Computed values

compound  symmetry  system  measured  functional  cell volume per atom [Å³ per atom]
BaZnAsF  #129  -2.4% [100] uniaxial strain  -  PET-OMAD-S+D3(BJ) (machine-learned potential)  19.8
Ag3Sn  #225  -  Ag3Sn (Pmmn): volume 18.49 Å³/atom (diffraction)  PBE  19.6